SbP (space group P-1), sheet, 1 layer
functional: r²SCAN
density of states within about 0.2 eV of the Fermi energy: 0.115 states/eV per atom

CuAgHfP2 (space group Cm)
functional: HSE03
density of states within about 0.4 eV of the Fermi energy: 0.084 states/eV per atom

Sc2Rh5B2Si (space group P4/mbm, tetragonal), aluminum-for-boron substitution (Al_B), 1 of 8 replaced
functional: PBEsol
density of states within about 0.4 eV of the Fermi energy: 0.284 states/eV per atom

Mg5Sn2 (space group Ibam), (110) surface, 13.1 Å film
functional: r²SCAN
mean NN distance: 2.973 Å
film thickness (nucleus to nucleus): 11.59 Å
shortest nearest-neighbor distance: 2.899 Å

Cu2Sn3, (0001) film, about 8 Å thick
functional: r²SCAN
E_vac − EF: 4.08 eV

Ti3Cu4Si2 (space group P-62m, hexagonal)
functional: AM05
density of states within about 0.2 eV of the Fermi energy: 0.467 states/eV per atom

Ti2AlC MAX phase (space group P63/mmc), Ge substituting for C, 1 in 8
functional: LDA
density of states within about 0.4 eV of the Fermi energy: 0.443 states/eV per atom

La3Pt2NiIn3 (10-10) surface (space group P-62m, hexagonal), 13.1 Å slab
functional: r2SCAN+rVV10
surface energy σ: 1.39 J m⁻²

Zr2WTi2C5 (space group R3m, rhombohedral), neutral tungsten monovacancy (V_W), 40-site supercell
functional: HSE06
density of states within about 0.4 eV of the Fermi energy: 0.165 states/eV per atom

α-titanium monoxide
functional: r²SCAN
volume: 10.8 Å³/atom
measured: volume = 10.80 Å³/atom (diffraction)

CrTi3C2N2 (space group P4mm, tetragonal), neutral carbon monovacancy (V_C) (next to 1 Cr and 5 Ti), 32-site supercell
functional: r²SCAN
average displacement of first-nearest-neighbor atoms away from the defect site: 0.079 Å
greatest distance moved by any host atom: 0.133 Å

HfZr5In8 (space group Cmmm, orthorhombic)
functional: PBEsol
computed E_gap: 0.00 eV